* Li4Zn3 (I4/mmm): DFT-PBEsol wavenumber of the lowest-lying optical phonon at the Brillouin zone centre (negative if imaginary) 55.48 cm⁻¹
* anticotunnite Li2S: DFT (r2SCAN) aggregate shear-wave velocity V_S 3.728 km/s, θ_D from the mean sound velocity 505.3 K
* NbSi2 (P6/mmm): DFT (r2SCAN) V/N 14.5 Å^3/atom; vs observed: NbSi2 (P6222): volume = 14.60 Å³/atom (diffraction)
* alpha-BeCl2 (Ibam): rev-vdW-DF2 computed VBM–CBM gap 6.32 eV
* Ta5Al (C2/m), at 3 GPa: HISS V/N 17.5 Å^3/atom
* Ta5W2 (C2/m): r2SCAN+rVV10 electronic density of states near the Fermi level (within about 0.2 eV) 0.871 states/eV per atom
* CaLi (Pm-3m): DFT-PBEsol electronic density of states near the Fermi level (within about 0.2 eV) 0.983 states/eV per atom, average electron speed at the Fermi level 5.013 10⁵ m/s, G_VRH 9.60 GPa, Young's modulus (Voigt–Reuss–Hill average) 24.23 GPa, C11 25.66 GPa, C12 12.69 GPa
* AuGaTe2 (I4/mcm): DFT-PBEsol (remark: without LO-TO splitting) top zone-centre optical mode 194 cm⁻¹
* Y2FeO4 (I4/mmm), at 2 GPa: DFT (r2SCAN) computed VBM–CBM gap 0.00 eV
* Nb (Im-3m), -1.6% biaxial strain in the (110) plane: rev-vdW-DF2 reflectivity at 589 nm 57.51 %, n(589 nm) 3.237, imaginary refractive index (589 nm) 3.538, n(193 nm) 0.709, imaginary refractive index (193 nm) 2.797; vs observed: unstrained Nb (Im-3m): refractive index = 3 (at 632.8 nm, ellipsometry)
* Cr3Au (Pm-3n): DFT-PBEsol formation energy 0.30 eV per atom
* Cd2SnO4 (Fddd): SG4 aggregate shear-wave velocity V_S 1.783 km/s, θ_D from the mean sound velocity 246.4 K
* MgMn6Se5Te2 (R3m): DFT (r2SCAN) formation energy -0.85 eV per atom
* SnGe4Si (P3m1): DFT (r2SCAN) unit-cell parameter a 4.087 angstrom, unit-cell parameter c 10.05 angstrom, crystal density 4.994 g cm⁻³, avg. NN distance r_NN 2.462 angstrom
* Ti3Cu (Pm-3m), on the lattice of Zr3Cu: DFT-PBEsol total magnetic moment per atom 0.08 μB per atom
* η-AuSn4 (Ccce): rSCAN formation energy 0.02 eV per atom; vs observed: AuSn4 (η, Aea2): formation enthalpy = -38.7 kJ/mol (273 K)